Computed values

compound & space group & system & theory & remark & result & measured \\
\hline
SnSi5 & #156 & +3.6% shear strain between [0001] and [11-20] & GGA-PBEsol & - & strain energy 3.701 meV per atom; τ_shear 1.531 GPa & - \\
antifluorite Li2O & - & - & GGA-PBE & - & ν_VRH 0.169; polycrystalline P-wave velocity 9.263 km s⁻¹; polycrystalline transverse sound velocity 5.844 km s⁻¹; Θ_D (elastic) 946.9 K & - \\
B2PSb & #160 & - & r2SCAN meta-GGA & - & cell volume per atom 14.8 Å^3/atom & - \\
Mo5B2Si (T2) & - & -2.4% biaxial strain in the (001) plane & r2SCAN meta-GGA & - & cell volume per atom 12.3 Å^3/atom & unstrained Mo5B2Si (I4/mcm): volume = 12.46 Å³/atom (diffraction) \\
AuCa2As & #225 & +3% biaxial strain in the (110) plane & CHGNet 0.3.0 (machine-learned potential) & - & cell volume per atom 24.8 Å^3/atom & - \\
SiZr3O8 & #115 & - & GGA-PBEsol & doubtful: it includes the strain energy of another functional's geometry & heat of formation -3.06 eV atom⁻¹ & - \\
InSr2VO6 & P4/mmm & - & GGA-PBE & - & mass per unit volume 5.477 g/cc; average distance from each atom to its closest neighbor 2.119 Å; lattice constant a 4.054 Å; unit-cell parameter c 8.061 Å; average nearest-neighbor distance at the 6-coordinate In site 2.098 Å & - \\
Y3GeN3O2 & #42 & -0.75% biaxial strain in the (001) plane & GGA-PBEsol & - & calculated direct band gap 2.387 eV & - \\
Ti2CaO4 & #63 & +1.6% uniaxial strain along [010] & PBEsol+U & - & DOS within ~0.4 eV of E_F 0.381 states/eV per atom & - \\
NiSi2 & Fm-3m & -4.5% uniaxial strain along [001] & GGA-PBEsol & - & lowest optical-branch frequency at the BZ center (negative for an imaginary mode) 307.6 1/cm & - \\
Mg4SnSiO8 & P2/m & - & GGA-PBE & - & lattice constant a 5.124 Å; unit-cell edge length b 2.973 Å; unit-cell parameter c 9.482 Å; mass per unit volume 4.280 g/cc; average distance from each atom to its closest neighbor 1.956 Å; β angle of the conventional unit cell 92.42 ° & - \\
In2CdSe4 & #119 & - & PET-MAD-S 1.6 (machine-learned potential) & - & cell volume per atom 25.2 Å^3/atom & - \\